Calculated properties

We ran PET-OMat-S (machine-learned potential) on intermetallic Co₄Pt₃Pd (No. 47) (pressurized to 8 GPa) and found that its mean atomic volume is 12.5 Å^3/atom.

We ran PBE+U on Na₆Cr₆NiO₁₄ (sodium chromium nickel oxide) (No. 148) and found that its mean atomic volume is 11.0 Å^3/atom.

We ran PET-MAD-S 1.6+D3(BJ) (machine-learned potential) on Ge₃Si₃N₈ (No. 6) (-3% (001) biaxial strain) and found that its mean atomic volume is 10.8 Å^3/atom.

When SnSi₅Ge₆ (No. 5) is calculated with GFN1-xTB (tight binding), the mean atomic volume is 23.7 Å^3/atom.

In experiments on PtSn2 (Fm-3m), the volume is 22.19 Å³/atom (diffraction). When fluorite-type PtSn₂ is calculated with WC, the mean atomic volume is 22.7 Å^3/atom.

When intermetallic Ru₅Pt₃ (No. 187) (+1.6% (0001) biaxial strain) is calculated with DFT (r2SCAN), the mean atomic volume is 14.5 Å^3/atom.

When KSrWNbO₆ (No. 216) is calculated with SevenNet-l3i5 (machine-learned potential), the mean atomic volume is 13.5 Å^3/atom.

We ran PET-OMat-S (machine-learned potential) on MoSi (molybdenum silicide) (No. 198) and found that its mean atomic volume is 14.5 Å^3/atom.

When CdInAlO4 (Imma) (-2.4% biaxial strain in the (001) plane) is calculated with DFT-PBE, the mean atomic volume is 12.3 Å^3/atom.

We ran PET-MAD-S 1.6+D3(BJ) (machine-learned potential) on CdTaVO6 (Cm) and found that its mean atomic volume is 12.4 Å^3/atom.

When Cu3Al (Pmmn) (+1% biaxial strain in the (010) plane) is calculated with DFT-PBE, the mean atomic volume is 12.7 Å^3/atom.

When WSiC₂ (No. 186) (-3% [112̄0] uniaxial strain) is calculated with CHGNet 0.3.0 (machine-learned potential), the mean atomic volume is 11.5 Å^3/atom.

We ran DFT (LDA) on SnGe3 (C2/m) and found that its mean atomic volume is 25.4 Å^3/atom.

When intermetallic Mo₃Ir (No. 223) (-1.5% (110) biaxial strain) is calculated with DFT (r2SCAN), the mean atomic volume is 15.2 Å^3/atom.

In the lab, WO3 (P4/nmm) shows a volume of 13.83 Å³/atom (diffraction). We ran DFT-PBEsol on WO₃ (tungsten oxide) (No. 129) and found that its mean atomic volume is 13.9 Å^3/atom.

When HfWTi₂O₈ (hafnium tungsten titanium oxide) (No. 8) (+4.5% [010] uniaxial strain) is calculated with MACE-MPA-0 (machine-learned potential), the mean atomic volume is 13.8 Å^3/atom.

We ran r2SCAN+D3(BJ) on AuAlTeSe (Pmm2) (at 4 GPa) and found that its mean atomic volume is 22.4 Å^3/atom.

We ran DFT-PBE on Ag6STeI2 (C2) and found that its mean atomic volume is 26.9 Å^3/atom.

When BiMn₂ScO₆ (bismuth manganese scandium oxide) (No. 146) (-2.4% (0001) biaxial strain) is calculated with MACE-MPA-0 (machine-learned potential), the mean atomic volume is 12.0 Å^3/atom.

We ran MACE-MPA-0 (machine-learned potential) on MgHgSe2 (R3m) (+1.6% biaxial strain in the (0001) plane) and found that its mean atomic volume is 29.6 Å^3/atom.

We ran DFT-PBE on SnSi₂Ge₃ (No. 119) (+1.5% (001) biaxial strain) and found that its mean atomic volume is 25.0 Å^3/atom.

We ran SevenNet-l3i5 (machine-learned potential) on Cu2In2S3Se (C2) (-1% biaxial strain in the (001) plane) and found that its mean atomic volume is 22.4 Å^3/atom.

Experiment gives Co (Fm-3m) a volume of 11.13 Å³/atom (291 K, diffraction). We ran DFT (r2SCAN) on Co (No. 229) and found that its mean atomic volume is 11.0 Å^3/atom.

We ran DFT (LDA) on In₂PSb (No. 115) and found that its mean atomic volume is 29.1 Å^3/atom.